rigid-ion Morse (force field) gives GeSi<sub>3</sub>O<sub>8</sub> (Fmm2, no. 42) (under 3 GPa pressure) a volume of 18.1 Å³/atom.
DFT-PBE predicts that MnGeO4 (Cmmm) (-1% biaxial strain in the (001) plane) has a volume of 9.5 Å³/atom.
SCAN gives lanthanum hexaboride (LaB<sub>6</sub>) (Pm-3m, no. 221) a volume of 10.2 Å³/atom. Experimentally, LaB6 (Pm-3m) has a volume of 10.26 Å³/atom (diffraction).
EAM (force field) predicts that Pd (Fm-3m) has a volume of 14.7 Å³/atom. Experimentally, Pd (Fm-3m) has a volume of 14.75 Å³/atom (diffraction).
DFT-PBE gives CdInAlO<sub>4</sub> (R3m, no. 160) (-2% uniaxial deformation along [0001]) a volume of 12.7 Å³/atom.
CHGNet 0.3.0+D3(BJ) (machine-learned potential) gives Ga<sub>2</sub>AlN<sub>3</sub> (P3m1, no. 156) (under 4 GPa pressure) a volume of 10.9 Å³/atom.
DFT-PBEsol gives AgInSn<sub>2</sub> (P-6m2, no. 187) (-3% uniaxial deformation along [11-20]) a volume of 25.3 Å³/atom.
revPBE predicts that zinc-blende indium arsenide has a volume of 30.4 Å³/atom. As measured, InAs (F-43m) has a volume of 27.79 Å³/atom (diffraction).
DFT-PBEsol gives CuCd (Pm-3m, no. 221) ((001) in-plane biaxial strain of +0.5%) a volume of 15.4 Å³/atom.
GFN1-xTB (tight binding) gives In<sub>2</sub>PAs (Ima2, no. 46) a volume of 27.2 Å³/atom.
DFT-PBE gives AuSn<sub>8</sub>Sb (C222, no. 21) ((001) in-plane biaxial strain of +2.25%) a volume of 28.9 Å³/atom.
SevenNet-l3i5 (machine-learned potential) predicts that hafnium titanate (HfTiO<sub>4</sub>) (I-4m2, no. 119) has a volume of 13.0 Å³/atom.
GFN1-xTB (tight binding) predicts that In<sub>5</sub>PAs<sub>4</sub> (I-4m2, no. 119) has a volume of 27.8 Å³/atom.
revTPSS gives IrRhAl<sub>2</sub> (P4/mmm, no. 123) ((001) in-plane biaxial strain of +1%) a volume of 13.4 Å³/atom.
rigid-ion Morse (force field) predicts that MgZn3O4 (P3m1) has a volume of 11.7 Å³/atom.
r2SCAN+rVV10 gives Hf2Au (I4/mmm) a volume of 20.0 Å³/atom. In the lab, it shows a volume of 20.19 Å³/atom (diffraction).
PET-MAD-S 1.6 (machine-learned potential) predicts that La2Ag4MgCd (P4/mmm) has a volume of 23.3 Å³/atom.
PET-OMat-S (machine-learned potential) gives cubic BAs (F-43m) a volume of 14.0 Å³/atom. In the lab, it shows a volume of 13.63 Å³/atom (diffraction).
DFT-r2SCAN predicts that Cd<sub>3</sub>Se<sub>2</sub>Te (P6<sub>3</sub>mc, no. 186) has a volume of 31.0 Å³/atom.
DFT-r2SCAN gives TaVO<sub>5</sub> (Cmcm, no. 63) (under 6 GPa pressure) a volume of 14.7 Å³/atom. Experiment gives TaVO5 (Pnma) at ambient pressure a volume of 16.19 Å³/atom (diffraction).
DFT-PBE gives BaNi2As4 (Fddd) a volume of 21.5 Å³/atom.
vdW-DF-cx predicts that thallium bismuth selenide (TlBiSe<sub>2</sub>) (R-3m, no. 166) has a volume of 30.0 Å³/atom.
PET-OMAD-S (machine-learned potential) gives Sn2CSe6 (C222) (at 6 GPa) a volume of 27.8 Å³/atom.
r2SCAN+rVV10 predicts that Sc<sub>3</sub>InAl<sub>2</sub>N<sub>6</sub> (C2, no. 5) (-3% uniaxial deformation along [001]) has a volume of 10.4 Å³/atom.
MACE-MPA-0 (machine-learned potential) gives tetragonal perovskite SRO (I4/mcm, no. 140) ((001) in-plane biaxial strain of -1.2%) a volume of 12.4 Å³/atom. Experiment gives unstrained SrRuO3 (Pnma) a volume of 12.08 Å³/atom (diffraction).
SevenNet-0 (machine-learned potential) gives MoWO<sub>6</sub> (P4mm, no. 99) ((001) in-plane biaxial strain of -1.6%) a volume of 14.3 Å³/atom.
DFT-r2SCAN gives Cu<sub>6</sub>SeS<sub>5</sub> (Cm, no. 8) ((010) in-plane biaxial strain of -2.4%) a volume of 16.7 Å³/atom.
PW91 predicts that cotunnite-type calcium hydride (Pnma, no. 62) has a volume of 11.8 Å³/atom. When CaH2 (Pnma) is measured, the volume is 12.25 Å³/atom (150 K, diffraction).
MACE-MPA-0 (machine-learned potential) predicts that SrCaW<sub>2</sub>O<sub>8</sub> (I-4, no. 82) (under 15 GPa pressure) has a volume of 12.5 Å³/atom.
GFN1-xTB (tight binding) predicts that WMo<sub>3</sub>S<sub>8</sub> (P-6m2, no. 187) ((0001) in-plane biaxial strain of -2%) (remark: doubtful: it relaxed to a cell whose proportions differ from the given one's by over 8%) has a volume of 17.0 Å³/atom.
DFT-PBEsol gives MnFeCo3Ni3 (R-3m) (-1.5% biaxial strain in the (0001) plane) a volume of 10.4 Å³/atom.
DFT (LDA) predicts that Pb<sub>3</sub>P<sub>2</sub>As<sub>4</sub>Cl<sub>4</sub> (P3m1, no. 156) (under 2 GPa pressure) has a volume of 22.9 Å³/atom.